Simulation summary

According to r²SCAN+rVV10, PtCuAl2 (space group No. 67) has a volume of 13.6 Å³ per atom. At the DFT-HSE06 level, Cd2Zn5S7 (space group No. 160) shows a calculated band gap of 2.58 eV. At the DFT-HSE06 level, CsKTl2Se4 (space group No. 97) (I422 chemical order, 33% hetero-pairs) shows a calculated band gap of 2.01 eV. At the DFT-r2SCAN level, Y3C2 (space group No. 166) shows a density of states within about 0.2 eV of the Fermi level of 0.264 states/eV per atom. At the DFT (LDA) level, PtNi8 (space group No. 139) shows a net moment of 0.59 μB per atom. At the MACE-MPA-0 (machine-learned potential) level, Cu2HgAl2S5 (space group No. 1) (Cm chemical order, 68% hetero-pairs) shows a volume of 20.3 Å³ per atom. At the DFT-PBEsol level, Mn3WO6 (space group No. 148) (-0.5% [11-20] uniaxial strain) (remark: not the ground state) shows a volume of 11.6 Å³ per atom. Experiment gives unstrained Mn3WO6 (R-3) a volume of 11.96 Å³/atom (diffraction). At the SevenNet-0 (machine-learned potential) level, CaIrGaSn (space group No. 36) shows a bulk modulus of 68 GPa.